| formula | space group | case | functional | remark | result | measured |
|---|---|---|---|---|---|---|
| W3Mo2 | Fmmm | -3% biaxial strain in the (001) plane | EAM (force field) | - | atomic volume 15.2 Å3/atom | - |
| AlIn3N4 | Pm, #6 | - | PBE0@PBE | - | calculated smallest valence-to-conduction band gap at the same k-point 1.976 eV | - |
| B2 PdCu | Pm-3m | - | DFT-r2SCAN | doubtful | density of states N(E) averaged over approximately EF ± 0.2 eV 0.572 states/eV per atom | - |
| GeO8SiSn2 | I-4, #82 | - | MACE-MPA-0 (machine-learned potential) | without LO-TO splitting | highest phonon wavenumber at q = 0 (without LO–TO splitting) 822 cm^-1 | - |
| γ-indium monoselenide | - | - | PBE+D3(BJ) | - | unit-cell parameter a 4.038 angstrom; length of lattice vector c 24.92 angstrom; ρ 5.487 g/cc; mean nearest-neighbor separation 2.662 angstrom; minimum first-shell coordination distance d_min of Se 2.662 angstrom; longest Se bond length in the first coordination shell 2.662 angstrom | a = 4, c = 24.946 Å (γ-3R, single crystal), density = 5.53 g/cm³ (rhombohedral) |
| AlB7N8 | Imm2, #44 | at 8 GPa | DFT-r2SCAN | - | calculated smallest valence-to-conduction band gap at the same k-point 3.406 eV | - |
| HZO | Cmmm, #65 | - | DFT (LDA) | - | calculated bandgap 3.66 eV | - |
| BiSb3S6 | - | sheet | PW91 | - | electron effective mass m* 0.17 m_e | - |
| AlLi3SrTe4 | P-43m, #215 | (001) biaxial strain, ε = -2% | DFT (LDA) | - | atomic volume 29.4 Å3/atom | - |
| Mo2S3Te | P3m1 | -3% biaxial strain in the (0001) plane | PBE+D3(BJ) | - | elastic strain energy 28.86 meV per atom; average in-plane stress (tensile positive) -8.473 GPa | - |
| CaNiSi2O6 | C2/c | -1% uniaxial strain along [001] | DFT-r2SCAN | - | net spin moment 0.20 μB per atom | - |
| GeN2OSi | P21, #4 | - | PET-OMat-S (machine-learned potential) | - | atomic volume 13.2 Å3/atom | - |
| Co3ZnC | Pm-3m | - | LAK | - | calculated bandgap 0.00 eV | - |
| FHg2ScSe3 | P-6m2, #187 | - | DFT-PBEsol | - | atomic volume 19.8 Å3/atom | - |
| C2SiTi | P63mc, #186 | - | PET-OMat-S (machine-learned potential) | - | bulk modulus B 173 GPa | - |
| HgS4Zn3 | Pm, #6 | - | Stillinger-Weber (force field) | - | lowest optical phonon frequency at Γ (imaginary shown as negative) 73.04 cm^-1 | - |
| Ce3O8Zr | C2/c, #15 | biaxially strained by +3.6% in the (010) plane, cell otherwise fixed | DFT-PBEsol | - | elastic strain energy 37.21 meV per atom; average in-plane stress (tensile positive) 11.91 GPa | - |
| BaMn2O9Ti2 | Pmmn, #59 | - | PBE+U | - | unit-cell parameter a 3.825 angstrom; cell length b 14.41 angstrom; length of lattice vector c 6.236 angstrom | - |
| Al2AsP | P3m1, #156 | uniaxial [0001] strain of +3%, laterally clamped | RPBE | - | electron effective mass m* 0.35 m_e | - |
| HfO4Sn | Cmmm, #65 | biaxially strained by +2.4% in the (001) plane, cell otherwise fixed | DFT-PBEsol | - | calculated smallest valence-to-conduction band gap at the same k-point 1.960 eV | - |
| C5Si4Sn | Imm2, #44 | (001) biaxial strain, ε = -4.5% | MS2 | - | calculated smallest valence-to-conduction band gap at the same k-point 1.293 eV | - |
| MgS4SeZn4 | R3m, #160 | - | DFT-PBEsol | - | unit-cell parameter a 3.866 angstrom; length of lattice vector c 47.55 angstrom; ρ 3.991 g/cc; mean nearest-neighbor separation 2.344 angstrom | - |
| perovskite potassium nickel trifluoride | - | uniaxial [110] strain of +2.4% | HSEsol | - | calculated bandgap 5.93 eV | unstrained KNiF3 (cubic perovskite, Pm-3m): band gap = 6.2 eV (approximate value) |
| Ir2MgScY4 | R-3m, #166 | - | DFT (LDA) | doubtful: it includes the strain energy of another functional's geometry | formation energy from the elements -0.34 eV per atom | - |
| MgCdZn2O4 | Amm2 | -0.8% uniaxial strain along [010] | DFT-r2SCAN | - | electron effective mass m* 0.23 m_e | - |
| Ga3In2N6Y | P3m1, #156 | (0001) biaxial strain, ε = -0.75% | PET-MAD-S 1.6+D3(BJ) (machine-learned potential) | - | atomic volume 13.6 Å3/atom | - |
| Ba2Cl2PRb | P-6m2, #187 | - | DFT-PBE | - | formation energy from the elements -1.71 eV per atom | - |
| face-centered cubic rhodium metal | - | - | AM05 | - | atomic volume 13.5 Å3/atom | volume = 13.75 Å³/atom (diffraction) |
| CuGeO4Zn2 | R3m, #160 | - | SevenNet-0 (machine-learned potential) | - | lowest optical phonon frequency at Γ (imaginary shown as negative) 59.66 cm^-1 | - |
| LN | C2/m, #12 | - | DFT-PBE | - | ρ 3.876 g/cc; mean nearest-neighbor separation 1.971 angstrom; unit-cell parameter a 5.093 angstrom; cell length b 9.768 angstrom; length of lattice vector c 5.161 angstrom; interaxial angle β in the conventional cell 99.25 deg | LiNbO3 (R3c): density = 4.64 g/cm³ (298 K) |
| antimony(III) telluride | - | isolated sheet, +6% equibiaxial in-plane strain | PET-MAD-S 1.6+D3(BJ) (machine-learned potential) | - | elastic strain energy 44.98 meV per atom; average in-plane stress (tensile positive) 3.340 N/m | - |
| Ta3Nb3Si4 | Amm2 | +1.6% biaxial strain in the (001) plane | DFT-PBEsol | - | calculated bandgap 0.00 eV | - |